| Crystal | Space group | System | Functional | Calculated smallest direct gap [eV] | observed |
|---|---|---|---|---|---|
| Mg2Cd2Zn3Te7 | R3m | - | LAK | 1.480 | - |
| ZrSn2PtSe8 | - | two-dimensional (2D) nanosheet, in-plane strain: +2.25%, biaxial | PBE0@PBE | 1.617 | - |
| ordered Al0.75Ga0.25N | Pm-3m | at 8 GPa | HSE06@PBE | 3.510 | Al0.75Ga0.25N (alloy, wurtzite, P63mc): band gap 5.25 eV (film, 300 K, deep-UV photoluminescence) |
| InGa2PAs2 | Imm2 | - | rSCAN | 0.764 | - |